Li2TaNbSe6 [R-3] by SevenNet-l3i5 (machine-learned potential) → elastic stiffness c44 35.59 GPa, νH 0.279, aggregate compressional wave velocity VP 3.744 km/s, transverse wave speed cT in a polycrystalline solid 2.073 km/s, elastic Debye temperature θD 245.6 K
O4SiTi [No. 3], biaxial ε∥ = -1%, (001) plane by r²SCAN (remark: doubtful) → conduction-band effective mass 5.78 m0
VNbSe4 [P-6m2] by PBE+D3(BJ) → N(E) within ~0.2 eV of EF 0.579 states/eV per atom, electron spin polarization in an energy window around EF -17.35 %, maximum atom-resolved spin moment 0.895 Bohr magnetons
hexagonal B2Ta by SCAN → cell volume per atom 9.0 Å³ per atom; vs experiment: volume 8.93 Å³/atom (diffraction)
As2In7N2P3 [No. 8], biaxially strained by -1.5% in the (010) plane, cell otherwise fixed by GFN1-xTB (tight binding) → strain energy 4.239 meV per atom, average in-plane stress (tensile positive) -1.959 GPa
OZn [No. 216] by GW (G0W0 from PBE) → computed energy gap 2.07 eV; vs experiment: band gap 3.27 eV (zinc blende)
AlGa2In2Sb5 [No. 160], biaxial ε∥ = +1.5%, (0001) plane by r²SCAN → cell volume per atom 32.2 Å³ per atom
SnZnO2 [C2/m] by LDA → conduction-band effective mass 0.15 m0
MnP-type NiSi, biaxially strained by +2% in the (001) plane, cell otherwise fixed by PBEsol → computed energy gap 0.00 eV; vs experiment: unstrained NiSi (Pnma): band gap 0 eV (a metal, no gap)
C3GdMo [No. 59] by PBE+U → magnetic moment 0.00 μB per atom
LuO8Si2Ta [No. 119] by SevenNet-l3i5 (machine-learned potential) → enthalpy of formation -2.99 eV atom⁻¹
cubic perovskite BaO3Ti, biaxial ε∥ = -0.8%, (001) plane by PBEsol → density ρ 6.244 g/cc, mean nearest-neighbor separation 2.139 Å, d_min(Ba–first shell) 2.786 Å, maximum distance from Ba to its first-shell neighbors 2.805 Å, strain perpendicular to the (001) plane 0.565 %; vs experiment: unstrained BaO3Ti (cubic, Pm-3m): density 6.02 g/cm³
HfPtSe4 [No. 10] by PBE+D3(BJ) → enthalpy of formation -0.76 eV atom⁻¹
SiO2 [P6222], +2.4% shear strain between [0001] and [11-20] by vdW-DF2 (remark: doubtful) → directionally averaged hole effective mass (harmonic mean) 2.401 m0
Fe2PtNi [Cmmm], +3% biaxial strain in the (010) plane by PBEsol → cell length a 5.278 Å, unit cell dimension b 7.089 Å, unit-cell parameter c 2.686 Å, density ρ 12.07 g/cc, mean nearest-neighbor separation 2.586 Å, d_min(Fe–first shell) 2.586 Å
Ga2InSb3 [No. 36] by PBE → computed energy gap 0.00 eV